## orthorhombic Ba2IrPtIn4 (Amm2)
r2SCAN meta-GGA results
enthalpy of formation: -0.65 eV per atom

## tetragonal AgGa2PSe2 (I-4m2)
r2SCAN meta-GGA results
median photon energy hν for optical transitions: 4.857 eV

## tetragonal TaNb4W5 (P4/mmm)
DFT (PBEsol) results
remark: without LO-TO splitting
top zone-centre optical mode: 264 cm-1

## tetragonal Li3In (I4/mmm), at the lattice parameters of Pd3In
PET-OMat-S (machine-learned potential) results
elastic constant C11: 21.93 GPa
elastic constant C12: 33.40 GPa
elastic constant C13: 41.17 GPa
elastic constant C33: 17.87 GPa
elastic constant C44: 35.87 GPa

## monoclinic BiSbS3 (C2/m)
HSE06+D3 results
mass density: 5.426 g/cm3
average nearest-neighbor distance ⟨dNN⟩: 2.512 angstrom
cell length a: 14.45 angstrom
b-axis length: 3.828 angstrom
lattice parameter c: 9.484 angstrom
β angle of the conventional unit cell: 95.00 °

## monoclinic Ca2GeS4 (P2_1/m), uniaxially strained by -1.2% along [001]
PET-MAD-S 1.6 (machine-learned potential) results
cell volume per atom: 22.9 A^3/atom

## trigonal MgZn2Bi2 (P-3m1)
HSE06 hybrid DFT results
theoretical Eg: 0.00 eV

## trigonal RbCrTe2O8 (P-3)
CHGNet 0.3.0 (machine-learned potential) results
remark: without LO-TO splitting
top zone-centre optical mode: 774 cm-1

## rhombohedral TiSn3S7Se (R3m), uniaxially strained by +2% along [0001]
r2SCAN meta-GGA results
theoretical Eg: 0.72 eV

## hexagonal Ir2Te (P6_3/mmc), at the lattice parameters of Pt2Te
DFT (PBEsol) results
theoretical Eg: 0.00 eV

## trigonal Sr3Ag2Zn2Sb4 (P-3m1)
MACE-MPA-0 (machine-learned potential) results
remark: without LO-TO splitting
top zone-centre optical mode: 151 cm-1

## tetragonal Cs3Ag2I (P4/mmm), uniaxially strained by -1.5% along [100]
r2SCAN meta-GGA results
energy difference ΔE with respect to the unstrained lattice: 0.562 meV/atom
uniaxial tensile stress (negative in compression): -0.232 GPa

## SbSc3S4Te2 (Cm)
HSE06 hybrid DFT results
cell volume per atom: 33.8 A^3/atom

## monoclinic Mo6MnFeAl4C4 (Cm), uniaxially strained by +2.4% along [010]
MACE-MPA-0 (machine-learned potential) results
cell volume per atom: 12.7 A^3/atom

## NaHF2 (R-3m)
HSE06 hybrid DFT results
cell volume per atom: 12.0 A^3/atom
measured: volume = 11.98 Å³/atom (diffraction)

## Li5SbO5 (C2/m)
DFT (PBEsol) results
electron effective mass m*: 0.54 m_e